Compound & Symmetry & System & observed & Method & Remark & Result \\
\hline
Be2CdHgS4 & I-4 & - & - & PBEsol & - & conduction-band effective mass 0.24 m₀ \\
Ti6WMoC4 & R3m & - & - & PBEsol & - & formation energy -0.58 eV per atom \\
RbBe2F5 & C2 & shear strain of +3% between the [010] and [100] directions & - & r2SCAN & - & static ε_r 4.5 \\
ZrS3 & P21/m & +2.25% strain along the [100] axis, no transverse cell relaxation & - & r2SCAN+D3(BJ) & - & total energy per atom referenced to zero strain 3.191 meV/atom; uniaxial normal stress (compression negative) 2.215 GPa \\
SrAu2GeS2Se2 & C2 & - & - & TASK & - & calculated minimum direct band gap 2.007 eV \\
Mg2SeTe & P4/mmm & - & - & PET-OMat-S (machine-learned potential) & - & volume per atom 23.9 A^3/atom \\
In5P3Sb2 & I-4m2 & - & - & SCAN & - & volume per atom 28.9 A^3/atom \\
CN2OS2 & P212121 & - & - & LAK & doubtful: it includes the strain energy of another functional's geometry & formation energy 0.09 eV per atom \\
ScTaAg8 & P4/m & - & - & OFR2 & - & formation energy 0.05 eV per atom \\
Cu2SbTe & P-6m2 & - & - & mBEEF & - & N(E) within ~0.2 eV of E_F 0.425 states/eV per atom \\
Sn4CdTe5 & I4/m & - & - & HSE06 & - & lowest zone-center optical phonon frequency (negative if imaginary) -36.71 1/cm \\
Cu2CdGeSe3Te & Cm & -1% axial strain in the [010] direction & - & PBEsol & - & total energy per atom referenced to zero strain 0.461 meV/atom; uniaxial normal stress (compression negative) -0.632 GPa \\
MnGa2Sn6 & P-62m & - & - & HSE12 & not the ground state & volume per atom 24.2 A^3/atom \\
SiO2 & P6322 & +2.4% uniaxial strain along [0001] & unstrained SiO2 (P3221): volume = 12.57 Å³/atom (diffraction) & non-SCC DFTB (tight binding) & - & volume per atom 14.8 A^3/atom \\
Cu4TiTe2S2 & Fmm2 & - & - & PET-OMAD-S (machine-learned potential) & - & formation energy -0.41 eV per atom \\
Ga3P2As & P3m1 & - & - & r2SCAN & - & volume per atom 21.0 A^3/atom \\
HfZrSi & P4/nmm & on the lattice of HfTiSi & - & HISS & - & calculated bandgap 0.00 eV \\
dehydroxylated pyrophyllite (Al2Si4O11) & P-1 & +1.5% axial strain in the [010] direction & unstrained Al2Si4O11 (P-1): volume = 13.06 Å³/atom (diffraction) & SevenNet-l3i5+D3(BJ) (machine-learned potential) & - & volume per atom 13.2 A^3/atom \\
Ta6AgPd3 & Amm2 & keeping the Ta6AgAu3 lattice & - & r2SCAN & without LO-TO splitting & top zone-centre optical mode 176 1/cm \\
TaTiFe4 & F-43m & - & - & SevenNet-0 (machine-learned potential) & without LO-TO splitting & top zone-centre optical mode 328 1/cm \\
wolframite-type ScTaO4 & P2/c & - & - & SevenNet-l3i5+D3(BJ) (machine-learned potential) & - & volume per atom 11.8 A^3/atom \\
Ni2NbPO7 & Cm & - & - & PBEsol+U & not the ground state & magnetization M 0.36 Bohr magnetons per atom \\
HfZrN2O & I4mm & - & - & PBEsol & - & Hill shear modulus 40.79 GPa; polycrystalline Young's modulus (Hill) 112.8 GPa; elastic constant C11 197.4 GPa; elastic constant C12 136.1 GPa; elastic constant C13 129.4 GPa \\
Cd3HgZn2Se6 & Cm & - & - & r2SCAN+SOC & - & volume per atom 26.7 A^3/atom \\